orthorhombic Na2CdH4 [Ama2] by r2SCAN meta-GGA -> volume 14.2 Å³/atom
hexagonal TmNi4B [P6/mmm] by DFT (PBE) -> volume 12.3 Å³/atom; vs observed: volume 12.28 Å³/atom (diffraction)
monoclinic PbV3O6(PO4) [P21/c] by r2SCAN+U -> volume 13.2 Å³/atom
tetragonal Co8Al [I4/mmm] by r2SCAN meta-GGA -> volume 11.1 Å³/atom
PbHf(BO3)2 [P21] by r2SCAN meta-GGA -> volume 11.7 Å³/atom
rhombohedral Li4Co3Cr2O10 [R-3m] by r2SCAN meta-GGA -> volume 8.6 Å³/atom
Na2ReCl6 [P-1] by r2SCAN+rVV10 -> volume 23.2 Å³/atom
Gd3AgGa5 [P-62m] by r2SCAN meta-GGA -> volume 21.0 Å³/atom
Lu2FeAlO6 [P21/c] by r2SCAN meta-GGA -> volume 10.4 Å³/atom
gudmundite (FeSbS) by r2SCAN meta-GGA -> volume 16.4 Å³/atom; vs observed: volume 16.59 Å³/atom (diffraction)
triclinic Fe2CrO3F3 [P-1] by r2SCAN+U -> volume 11.5 Å³/atom
orthorhombic Cs2CaBrCl3 [Cmcm] by HSEsol -> volume 35.6 Å³/atom